- In2 Pd8 Zn1, (110)-oriented film, thickness ≈ 12 Å, indices referred to the ordered cell, Tl substituted for the outermost In: HSE06 electronic density of states near the Fermi level (within about 0.2 eV) 0.292 states/eV per atom
- Hf1 Sc2 Ti1 Zr4 (space group P4/mmm), neutral scandium vacancy defect (next to 4 Hf and 8 Zr), 32-atom cell, chemical potentials of the pure elements: r2SCAN+D3(BJ)-ATM E_form 2.47 eV
- Hf2 La4 O12 Ti1 (space group R-3): HSE06 calculated E_gap 4.65 eV
- Cu1 Y3 Zn2(101) surface (space group P4/mmm), 13.2 Å slab: BEEF-vdW (remark: doubtful: it includes the strain energy of another functional's geometry) surface energy γ 1.32 J/m^2
- β-rubidium silanide, neutral hydrogen vacancy defect (site 2 of 2), 30-atom cell, chemical potentials of the pure elements: LDA (remark: doubtful: it includes the strain energy of another functional's geometry) E_form 1.34 eV
- Bi2Fe4O9 (space group Pbam): MS-B86bl (remark: not the ground state) maximum atom-resolved spin moment 3.992 μB; vs measured: ordered moment 3.52 μB (single crystal, for Fe, 15 K, single-crystal neutron diffraction)
- C1 Ga13 N1 (space group R3m): optB88-vdW V/N 20.3 Å^3/atom
- Br1 I4 Na5(110) surface (space group I4/mmm), 12.7 Å slab: HSE06 calculated lowest direct band-gap energy E_dir 4.775 eV
- Ga3 N2 P1 (space group P3m1), neutral gallium vacancy defect (next to 3 N), 24-atom cell, chemical potentials of the pure elements: r2SCAN E_form 4.68 eV
- CsCl-type RhIn, hafnium on the rhodium site, substituted fraction x = 1/16: PBEsol energy of substitution 1.26 eV
- Lu2 Mo1 O6(101) surface (space group I-42m), 3.9 Å slab: HSE06 surface energy γ 0.57 J/m^2
- Cu4 O3 (space group I41/amd), nitrogen on the oxygen site (site 1 of 2), dopant: N, 16.7%: r2SCAN unit-cell edge length a 5.791 angstrom, c lattice constant 9.800 angstrom, average bond length at the dopant site (4 nearest neighbors) 1.873 angstrom, ΔV/V (per-atom volumes) -0.892 %
- As3 S6 Sc1 (space group P21/m), phosphorus on the sulfur site (site 2 of 6), substituted fraction x = 1/24: rVV10 energy of substitution 1.45 eV
- Au4 Br8 Li3 Na1 (space group R-3m): PBEsol+D3 (remark: doubtful: it relaxed to a cell whose proportions differ from the given one's by over 8%) ΔHf -0.95 eV per atom
- Ag3 Au3 Ga1 (space group P63/m), lead on the gallium site, substituted fraction x = 1/4: PET-OMat-S (machine-learned potential) energy of substitution 0.56 eV
- Br1 Cs1 F1 (space group I4/mmm): r2SCAN isotropic shear modulus μ (Hill approximation) 7.91 GPa, Young's modulus (Voigt–Reuss–Hill average) 20.99 GPa, stiffness matrix element C11 26.78 GPa, stiffness matrix element C12 14.61 GPa, stiffness matrix element C13 12.66 GPa, stiffness matrix element C33 56.01 GPa
- As2 Cu3 K1 Rb2 (space group R-3m), neutral rubidium vacancy defect, 32-atom cell, chemical potentials of the pure elements: r2SCAN E_form 1.43 eV
- Ta3W2Mo, (100) film, about 8 Å thick (on the ordered crystal's own axes): MS0 electron work function 3.87 eV
- Cd1 Mg2 Se2 Te1 (space group Cm), thallium on the cadmium site, substituted fraction x = 1/6: r2SCAN unit-cell edge length a 7.548 angstrom, lattice constant b 13.23 angstrom, c lattice constant 7.091 angstrom, average bond length at the dopant site (4 nearest neighbors) 2.962 angstrom, ΔV/V (per-atom volumes) 1.175 %
- Ba1 Pb2 S3 (space group P-3m1), neutral lead antisite on the sulfur site (next to 6 Pb), 24-atom cell, chemical potentials of the pure elements: HSE06 (remark: doubtful: it includes the strain energy of another functional's geometry) E_form 3.62 eV
- Al8 Cr4 La1 (space group C2/m), lead on the aluminum site (14-fold site), substituted fraction x = 1/16: r2SCAN (remark: doubtful: it includes the strain energy of another functional's geometry) energy of substitution 1.37 eV
- Co4Pt4Ni (space group I4/mmm), (100) surface, 7.9 Å film: HSE06 calculated E_gap 0.00 eV
- Ru6 Si5 Ti1 (space group Cmmm): PBEsol Debye temperature (elastic) 521.2 K
- Mo3 Ta1 (space group C2/m): r2SCAN ΔHf -0.13 eV per atom